| formula | symmetry | system | functional | remark | result | observed |
|---|---|---|---|---|---|---|
| trigonal Cd4Mg2SeTe5 | P3m1, trigonal | - | r2SCAN meta-GGA | - | calculated smallest direct gap 1.104 eV | - |
| cubic Cu4LiRh | F-43m, cubic | - | vdW-DF-cx | - | density of states within about 0.2 eV of the Fermi level 0.384 states/eV per atom | - |
| BaAu5 | P6/mmm | - | HSE12s | - | calculated band gap 0.00 eV | band gap 0 eV (a metal, no gap) |
| monoclinic Ti3VSi2Ge2 | Pm, monoclinic | - | DFT (PBEsol) | without LO-TO splitting | highest zone-center phonon 408 cm-1 | - |
| SrCa2Bi2 | P-3m1 | - | DFT (PBEsol) | - | volume 36.8 Å³/atom | - |
| cubic Zn2Sc6CO | Fm-3m, cubic | - | SevenNet-0 (machine-learned potential) | - | shear modulus (Hill average) 33.07 GPa; Young's modulus (Hill average) 89.00 GPa; highest zone-centre vibration of the computed cell 557.0 cm⁻¹; Poisson's ratio (Hill average) 0.346; longitudinal speed of sound in a polycrystal 5.827 km/s; transverse speed of sound in a polycrystal 2.830 km/s | - |
| trigonal AlIn2NAs2 | P3m1, trigonal | - | DFT (PBEsol) | - | formation energy -0.16 eV/atom | - |
| hexagonal antimony selenide bromide (SbSeBr) | P6_3mc, hexagonal | - | PBEsol+D3 | - | calculated band gap 0.88 eV | SbSeBr (SbSI type, Pnma): band gap 1.84 eV |
| trigonal YLa3S6 | P3m1, trigonal | - | r2SCAN meta-GGA | - | lattice constant a 4.585 Å; lattice constant c 14.31 Å; density 4.448 g/cm³; mean distance to the nearest neighbour 2.837 Å | - |
| monoclinic InScS3 | P2_1/m, monoclinic | uniaxial strain ∥ [010]: +1.5% | r2SCAN+D3(BJ) | - | lowest optical phonon at the zone centre (negative if imaginary) 29.57 cm⁻¹ | - |
| tetragonal Pd3Ir | I4/mmm, tetragonal | - | SOGGA | - | density of states within about 0.2 eV of the Fermi level 1.611 states/eV per atom; mean Fermi velocity 2.746 10⁵ m/s; Drude plasma energy (mean over directions) 5.549 eV; Drude plasma energy (in the basal plane) 6.157 eV; Drude plasma energy (along c) 4.069 eV; resistivity times mean free path, ρλ (mean over directions) 6.118 10⁻¹⁶ Ω m² | - |
| hexagonal AuSrSb | P-6m2, hexagonal | uniaxial strain ∥ [11-20]: +0.8% | BEEF-vdW | - | volume 29.8 Å³/atom | unstrained AuSrSb (P63/mmc): volume 27.40 Å³/atom (diffraction) |
| orthorhombic Pd4Eu2AsP3 | Amm2, orthorhombic | - | PBEsol+SOC | - | magnetic moment 1.32 μB/atom | - |
| orthorhombic Sc2SiAl | Pmma, orthorhombic | in the Sc2GaAl lattice | MS2 | - | density of states within about 0.2 eV of the Fermi level 0.743 states/eV per atom | - |
| monoclinic BiLaSc2O6 | Cc, monoclinic | - | r2SCAN meta-GGA | - | volume 13.6 Å³/atom | - |
| hexagonal ZnCdCs2P2 | P-6m2, hexagonal | - | HSE06 hybrid DFT | - | calculated band gap 0.87 eV | - |
| monoclinic Al2Ga2InP3Sb2 | Cm, monoclinic | - | DFT-LDA | - | volume 23.7 Å³/atom | - |
| monoclinic Pt3NiLa4Si4 | C2, monoclinic | - | DFT (PBEsol) | - | density of states within about 0.4 eV of the Fermi level 0.705 states/eV per atom | - |
| hexagonal SnPd | P6_3/mmc, hexagonal | - | DFT (PBEsol) | - | density of states within about 0.2 eV of the Fermi level 0.467 states/eV per atom; mean Fermi velocity 8.101 10⁵ m/s | - |
| monoclinic Al3In5Sb8 | Cm, monoclinic | - | DFT (PBEsol) | without LO-TO splitting | highest zone-center phonon 306 cm-1 | - |
| tetragonal Cs2SeI4 | I4/mmm, tetragonal | -3% biaxial strain parallel to (001) | DFT (PBEsol) | - | volume 47.6 Å³/atom | - |
| W2Co3Al | Cmmm | - | HSE06 hybrid DFT | - | lowest optical phonon at the zone centre (negative if imaginary) -36.20 cm⁻¹ | - |
| orthorhombic NbRbSe3 | Cmc2_1, orthorhombic | - | r2SCAN-L | doubtful: it includes the strain energy of another functional's geometry | formation energy -1.08 eV/atom | - |
| trigonal Ga6Se5S | P3m1, trigonal | uniaxial strain ∥ [1-100]: +0.8% | M11 | - | calculated band gap 6.01 eV | - |